DFT results

Task: estimate the r2SCAN result for the (001) surface of MnPd4Te (I4/mmm).
Answer: work function 4.4 eV

Task: estimate the PBEsol result for Pd3CoS4 (P42/m).
Answer: incompressibility 132 GPa

Q: What does r2SCAN give for CuCoVTiCa (Imm2)?
A: The V/N is 18 Å³/atom.

Task: estimate the r2SCAN+U result for Na2CaMn3Si6O18 (P1).
Answer: crystal density 3.42 g cm⁻³ and energy relative to competing phases 48 meV/atom

Q: What does r2SCAN+rVV10 give for ArSe2 (R-3)?
A: The net magnetization is 0.0 μ_B/atom.

Task: estimate the r2SCAN result for MnZnN2 (P1).
Answer: shear modulus 52 GPa and Young modulus 140 GPa

Q: What does r2SCAN+rVV10 give for VZrSbO7 (P21/m)?
A: The formation enthalpy is -2.5 eV/atom.

Task: estimate the r2SCAN result for Zn5Fe7Ti6 (P-3m1).
Answer: maximum on-site magnetic moment 2.51 μ_B, magnetisation μ_0M 0.40 T and absolute DOS spin polarization at E_F 17 %

Task: estimate the r2SCAN result for the (100) surface of CuCo2Se2 (P-4m2).
Answer: work function 5.1 eV

Task: estimate the r2SCAN+rVV10 result for ScVWO7 (P213).
Answer: crystal density 3.64 g cm⁻³, energy relative to competing phases 75 meV/atom and cohesive energy 6.52 eV/atom

Task: estimate the HSE06 result for zinc silicate-II.
Answer: formation enthalpy -2.2 eV/atom
Experimentally, Zn2SiO4 (R-3) has a formation enthalpy of -1643 kJ/mol (298 K, Kubaschewski's thermochemical tables).

Q: What does r2SCAN give for NbMnSi (P-62m)?
A: The E(lowest non-FM order) − E(FM) is -79.3 meV per magnetic atom.

Q: What does PBEsol give for VNbSrNaO6 (113) (Fdd2) (remark: perhaps lowered by a distortion)?
A: The surface formation energy is 1.1 J/m^2.

Task: estimate the r2SCAN+U result for Ti3Al4O12 (R3m) (NM calculation).
Answer: V/N 10 Å³/atom

Q: What does r2SCAN give for the (0001) surface of FeNi3 (P63/mmc)?
A: The surface formation energy is 2.2 J/m^2.

Task: estimate the r2SCAN+U result for Mn7Li5O16 (Pnnm).
Answer: maximum on-site magnetic moment 3.36 μ_B, magnetisation μ_0M 0.94 T and E(lowest non-FM order) − E(FM) 1 meV per magnetic atom